Calculated properties

According to DFT-PBEsol, Zr2N2S (space group P-3m1, #164) (under an applied pressure of 8 GPa) (remark: without LO-TO splitting) has a highest optical phonon frequency at Γ of 626 cm-1.

At the PET-OMAD-S (machine-learned potential) level, ordered Ga0.75Al0.25As (space group P-4m2, #115) shows a Debye characteristic temperature from elastic data of 320.6 K.

At the DFT (LDA) level, AlB2P2As (space group I-4m2, #119) shows a direction-averaged hole mass mh (harmonic mean) of 0.282 m0, a VRH shear modulus G of 94.62 GPa, an E_VRH of 227.1 GPa, an elastic constant C11 of 264.2 GPa and an elastic constant C12 of 29.93 GPa.

At the DFT-PBEsol level, vanadium aluminum boride (VAlB) (space group Cmcm, #63) shows a bulk modulus of 182 GPa.

According to rev-vdW-DF2, magnesium silicon nitride (space group R-3m, #166) (remark: doubtful: it includes the strain energy of another functional's geometry) has a formation energy per atom of -1.0 eV/atom.

When BeTe (F-43m) is measured, the highest zone-centre phonon is 461 cm⁻¹ (film, Raman scattering). At the DFT-PBEsol level, B3 beryllium telluride (under an applied pressure of 4 GPa) (remark: without LO-TO splitting) shows a highest optical phonon frequency at Γ of 510 cm-1.

At the DFT-PBE level, HfSiC2 (space group P-4m2, #115) ((001) in-plane biaxial strain of +2%) shows a computed E_gap of 0.0 eV.

According to DFT-PBEsol, the Ni-Cu-In compound Ni3CuIn2 (space group P-6m2, #187) (using the Ni3AgIn2 cell parameters) has a DOS within ~0.2 eV of EF of 0.594 states/eV per atom, a free-carrier plasma energy averaged over all directions of 4.054 eV, an in-plane Drude plasma frequency of 3.664 eV, a Drude plasma frequency for light polarized along c of 4.740 eV, a product of resistivity and electron mean free path, averaged over directions of 13.46 10⁻¹⁶ Ω m² and a basal-plane ρλ of 15.42 10⁻¹⁶ Ω m².

In experiments on unstrained AlP (cubic, F-43m), the density is 2.4 g/cm³ (300 K). At the DFT-PBEsol level, zinc-blende aluminum phosphide (space group F-43m, #216) (-1% [001] uniaxial strain) shows a crystal density of 2.358 g/cm³, a mean nearest-neighbour (NN) spacing of 2.367 Å, a shortest bond length from Al to its first coordination sphere of 2.367 Å, a d_max from Al to its first coordination shell of 2.367 Å and a mean strain normal to the load axis of 0.346 %.

According to optB88-vdW, the Zr-Mo compound ZrMo (space group Pm-3m, #221) has a volume per atom of 19 Å^3/atom.

In the lab, Pd (Fm-3m) shows a C44 of 71.7 GPa (fcc, 298 K), a plasma energy of 6.5 eV (crystalline, Drude fit), a Poisson's ratio of 0.394 (fcc, 298 K, annealed), a longitudinal speed of sound of 4540 m/s, or 4.54 km/s (fcc, 293 K) and a transverse speed of sound of 1900 m/s (fcc). According to DFT-PBEsol, palladium (space group Fm-3m, #225) has an elastic constant C44 of 75.87 GPa, a free-carrier plasma energy averaged over all directions of 7.465 eV, a product of resistivity and electron mean free path, averaged over directions of 4.079 10⁻¹⁶ Ω m², a ν_VRH of 0.380, a longitudinal sound velocity vl (polycrystalline) of 4.758 km/s and a shear sound speed (polycrystalline) of 2.094 km/s.

At the PET-OMAD-S (machine-learned potential) level, the La-Zn-Ag compound La3Zn2Ag (space group P-3m1, #164) shows a volume per atom of 26 Å^3/atom.